First-principles data

When Ba4TiSn3O12 [P4/mmm] is calculated with r2SCAN meta-GGA, the bulk modulus is 164 GPa.
We ran r2SCAN+U on Pr2NiTiO6 [P21/c] and found that its bulk modulus is 173 GPa.
When LaMnN2 [Pmmn] is calculated with r2SCAN meta-GGA, the bulk modulus is 164 GPa.
When Sc4HgS2 [Cmcm] is calculated with r2SCAN meta-GGA, the bulk modulus is 91 GPa.
We ran DFT (PBEsol) on alpha2-trititanium aluminide and found that its bulk modulus is 122 GPa. Experiment gives it a bulk modulus of 113 GPa.
We ran DFT (PBEsol) on BaLaNb2O6 [P4/mmm] and found that its bulk modulus is 192 GPa.
We ran r2SCAN meta-GGA on HfMnGe [Pnma] and found that its bulk modulus is 129 GPa.
We ran r2SCAN+rVV10 on CaAs2O6 [P-31m] and found that its bulk modulus is 138 GPa.